DFT results

SnCdSe2, sheet, +0.75% uniaxial strain along a shortest lattice vector
functional: WC
computed direct gap Eg,dir: 1.653 eV

MnCo7 (space group Cmm2)
functional: DFT (PBE)
ΔHf: 0.06 eV per atom

Ca2CdGeO5 (space group Pmm2)
functional: DFT (PBE)
lattice parameter a: 3.296 angstrom
unit-cell parameter b: 9.111 angstrom
cell parameter along the c axis: 6.127 angstrom
calculated density: 3.115 g/cm³
mean NN distance: 1.992 angstrom
smallest first-neighbour distance of cadmium: 2.103 angstrom

Cd1 Cs2 O6 S1 Se1 (space group R-3m, no. 166), R-3m configuration, 100% heteroatomic pairs
functional: PBE0
computed band gap Eg: 5.62 eV

Ba2AsTaO6 (space group Pmm2)
functional: HSE06 hybrid DFT
computed band gap Eg: 0.00 eV

As2 Mg1 O8 Si1 (space group Amm2, no. 38), uniaxial strain ε = +2% along [010]
functional: r2SCAN meta-GGA
remark: doubtful
hole effective mass (harmonic mean over directions): 2.906 m_0

ordered Sc0.625Al0.375N (space group Pm, no. 6), under biaxial strain of -1.6% in the (001) plane
functional: DFT (PBE)
elastic strain energy: 9.018 meV per atom
half-trace of the in-plane stress tensor (compression negative): -8.686 GPa

In1 N6 Sc5 (space group P2/m, no. 10)
functional: WC
cell volume per atom: 11.4 Å3/atom

S2 Se2 Ta1 W1 (space group P3m1, no. 156), under biaxial strain of +0.5% in the (0001) plane
functional: PBE+D3(BJ)
cell volume per atom: 19.5 Å3/atom

roquesite (copper indium sulfide)
functional: r2SCAN meta-GGA
remark: doubtful: it includes the strain energy of another functional's geometry
ΔHf: -0.66 eV per atom
expt.: formation enthalpy -222 kJ/mol (give or take 0.034, from 902 to 1,110 K, by Knudsen-cell mass spectrometry)

ordered Ga0.5Al0.5Sb (space group R3m, no. 160)
functional: DFT (PBE)
computed direct gap Eg,dir: 0.159 eV

Cd1 Rb1 Sb1 (space group P4/nmm, no. 129)
functional: DFT (PBEsol)
remark: without LO-TO splitting
top zone-centre optical mode: 143 cm-1

O1-NiO2 (space group P-3m1), +1% biaxial strain in the (0001) plane
functional: PBE+D3(BJ)
remark: doubtful
static k value: 16.4

body-centered cubic molybdenum
functional: DFT (PBE)
cell volume per atom: 15.8 Å3/atom
expt.: volume 15.58 Å³/atom (diffraction)

europium titanate (EuTiO3) (space group Pm-3m, no. 221), under biaxial strain of +0.5% in the (001) plane
functional: DFT (PBEsol)
calculated density: 7.002 g/cm³
mean NN distance: 2.102 angstrom
smallest first-neighbour distance of europium: 2.746 angstrom
largest Eu–ligand distance in the first coordination shell: 2.756 angstrom
out-of-plane strain ε⊥ for the (001) orientation: -0.292 %
expt.: unstrained EuTiO3 (perovskite type, Pm-3m): density 6.952 g/cm³ (X-ray cell volume)

Co4 Ni1 Rh1 (space group P3m1, no. 156), under an applied pressure of 6 GPa
functional: DFT-LDA
net magnetic moment μ: 1.19 μB/atom

CoPtNi2Al4 (space group I4/mmm), -1% biaxial strain in the (001) plane
functional: DFT (PBEsol)
net magnetic moment μ: 0.11 μB/atom

ZrTiMn (space group Imma)
functional: SevenNet-0 (machine-learned potential)
remark: doubtful: it relaxed to a cell whose proportions differ from the given one's by over 8%
cell volume per atom: 16.6 Å3/atom

ordered Si0.5Sn0.5 (space group R3m, no. 160)
functional: revTPSS
electronic density of states near the Fermi level (within about 0.2 eV): 0.109 states/eV per atom

Ga1 In1 O4 Zn1 (space group R3m, no. 160)
functional: GW (G0W0 from PBE)
computed band gap Eg: 2.87 eV
expt.: Ga1 In1 O4 Zn1 (phase not stated): band gap 3.4 eV

boron nitride (BN) (space group F-43m, no. 216), under biaxial strain of -1.5% in the (111) plane
functional: GFN1-xTB (tight binding)
cell volume per atom: 5.7 Å3/atom
expt.: unstrained BN (F-43m): volume 5.91 Å³/atom (diffraction)

Mg1 O8 Sn1 Ta2 (space group Amm2, no. 38), under biaxial strain of +1% in the (010) plane
functional: DFT (PBE)
hole effective mass (harmonic mean over directions): 1.522 m_0
elastic strain energy: 1.191 meV per atom
half-trace of the in-plane stress tensor (compression negative): 1.496 GPa

Mo1 S8 Sn2 W1 (space group Pmm2, no. 25)
functional: DFT (PBE)
electronic density of states near the Fermi level (within about 0.4 eV): 0.323 states/eV per atom

paraelectric SbSI (space group Pnma)
functional: r2SCAN+rVV10
average electron effective mass: 0.36 m_0